Simulation summary

r²SCAN predicts that monoclinic TaPt₃Se₈ (P2/m) (+2.4% biaxial strain parallel to (100)) (remark: doubtful: the average over energy may be far from the value at the Fermi level itself, and can even change the other way) has a density of states within about 0.4 eV of the Fermi level of 0.352 states/eV per atom.

GGA-PBE predicts that trigonal MgHg₅S₃Se₃ (P3m1) has a formation energy of -0.36 eV per atom.

DFT-LDA gives tetragonal HfNbTi₂O₈ (P4̄m2) a net magnetic moment of 0.06 μB per atom.

rev-vdW-DF2 predicts that trigonal WMoSe₂Te₂ (P3m1) (+1.5% [112̄0] uniaxial strain) has a volume of 23.1 Å³ per atom.

GGA-PBEsol predicts that monoclinic Hg₅SeTe₄ (Cm) has a lattice constant a of 15.11 Å, a lattice constant b of 4.566 Å, a lattice constant c of 11.15 Å, a density of 7.913 g/cm³, a mean distance to the nearest neighbour of 2.758 Å and a β of the conventional cell of 119.7 °.

PET-MAD-S 1.6+D3(BJ) (machine-learned potential) gives monoclinic InB₅N₅P (Cm) a shear modulus (Hill average) of 49.06 GPa and a Young's modulus (Hill average) of 120.7 GPa.

PET-MAD-S 1.6 (machine-learned potential) predicts that gamma-Ge3N4 (Fd-3m) (-0.75% biaxial strain in the (001) plane) (remark: without LO-TO splitting) has a highest zone-center phonon frequency of 858 cm⁻¹. Experiment gives unstrained Ge3N4 (Fd-3m) a highest zone-centre phonon of 854 cm⁻¹ (polycrystal, Raman).

GGA-PBEsol predicts that monoclinic ZnGa₆SiN₈ (Pm) has a hole mass (harmonic mean over directions) of 0.818 m_e.

EAM (force field) gives tetragonal NiCu (P4/nmm) a volume of 11.4 Å³ per atom.

GGA-PBEsol gives tetragonal Ba₄Zr₃SnO₁₂ (P4/mmm) (-1% biaxial strain parallel to (001)) (remark: without LO-TO splitting) a highest zone-center phonon frequency of 705 cm⁻¹.

DFT-LDA predicts that a sheet of GaS (under an in-plane biaxial strain of +1.2%) has a calculated smallest direct gap of 2.733 eV.

PBE+D4 gives hexagonal MgB₂ (uniaxial strain ∥ [11̄00]: +4.5%, transverse dimensions constant) a density of states at the Fermi level of 0.233 states/eV per atom, a mean Fermi velocity of 8.456 10⁵ m/s, an energy relative to the unstrained cell of 24.31 meV/atom and a uniaxial stress, positive in tension of 17.81 GPa.

GGA-PBEsol predicts that NaCl-type AgCl ((111)-plane biaxial strain: +2.4%, cell clamped out of plane) has a lowest optical phonon at the zone centre (negative if imaginary) of 89.95 cm⁻¹.

DFT-LDA gives tetragonal ZnGaAlSe₄ (I4̄) a formation energy of -0.73 eV per atom.

PET-OMat-S (machine-learned potential) gives rhombohedral Ti₇CN₆ (R3̄m) (-1.2% [0001] uniaxial strain) a volume of 9.6 Å³ per atom.

SevenNet-0 (machine-learned potential) gives orthorhombic Ta₂CrC₃ (Immm) a formation energy of -0.33 eV per atom.

B3LYP gives orthorhombic Pb₂GeSiO₈ (Cmm2) (lattice fixed to that of Sn₂GeSiO₈) a calculated band gap of 2.45 eV.

PBE+D3(BJ) predicts that rhombohedral In₂TeSe (R3m) (-1.5% biaxial strain parallel to (0001)) has an energy relative to the unstrained cell of 3.146 meV/atom and a mean in-plane stress, positive in tension of -1.049 GPa.

GGA-PBEsol gives InGa5N6 (P31m) (+1% biaxial strain in the (10-10) plane) a hole mass (harmonic mean over directions) of 0.345 m_e, an energy relative to the unstrained cell of 2.506 meV/atom and a mean in-plane stress, positive in tension of 3.470 GPa.

GGA-PBEsol gives orthorhombic In₂AsSb (C222) (uniaxial strain ∥ [100]: -1.5%, transverse dimensions constant) a density of states within about 0.2 eV of the Fermi level of 0.395 states/eV per atom, an energy relative to the unstrained cell of 1.616 meV/atom and a uniaxial stress, positive in tension of -1.398 GPa.

GGA-PBEsol predicts that trigonal InB₂PAs₂ (P3m1) has a volume of 17.0 Å³ per atom.

optB88-vdW predicts that hexagonal TaP (P6̄m2) has a bulk modulus of 198 GPa. When TaP (I41md) is measured, the bulk modulus is 225 GPa (synchrotron XRD in a diamond anvil cell).

DFT-LDA gives NiAs-type CrTe (-2.4% biaxial strain parallel to (112̄0)) a density of states within about 0.2 eV of the Fermi level of 0.720 states/eV per atom, a spin polarisation near the Fermi level of 38.12 %, a largest spin moment on one atom of 3.553 μB, an energy relative to the unstrained cell of 7.694 meV/atom and a mean in-plane stress, positive in tension of -2.406 GPa. Experiment gives unstrained CrTe (NiAs type, P63/mmc) an ordered moment of 2.45 μB (for Cr).

r²SCAN predicts that tetragonal Ge₂SiN₄ (I4̄2d) (-2% biaxial strain parallel to (001)) has a calculated smallest direct gap of 3.536 eV.

PBE+U gives calcite-type CrBO₃ (alternating spin-up and spin-down (0001) planes) (remark: doubtful: it includes the strain energy of another functional's geometry) an energy relative to the ferromagnetic start of 16.29 meV per Cr atom.

r²SCAN predicts that monoclinic Al₁₂As₉SbP₂ (Pm) (+2.4% biaxial strain parallel to (010)) (remark: doubtful: it includes the strain energy of another functional's geometry) has an energy relative to the unstrained cell of 21.94 meV/atom.

GFN1-xTB (tight binding) gives In4SbP3 (P-43m) (+4.5% biaxial strain in the (001) plane) a volume of 28.9 Å³ per atom.

HSE predicts that CrNbN2 (P4/mmm) has a largest spin moment on one atom of 2.637 μB.

EAM (force field) predicts that tetragonal ZrTiCu₂ (P4mm) has a volume of 15.3 Å³ per atom.

SevenNet-0 (machine-learned potential) gives tetragonal HfZrNb₂O₈ (P4̄m2) a volume of 11.3 Å³ per atom.

GGA-PBEsol predicts that RuCoNiSi6 (P3m1) (+1% biaxial strain in the (0001) plane) has a strain normal to the (0001) plane of -0.841 %.

optB88-vdW gives monoclinic GeSi₃C₃Sn (C2) (+4.5% biaxial strain parallel to (001)) a mean electron effective mass of 0.27 electron masses.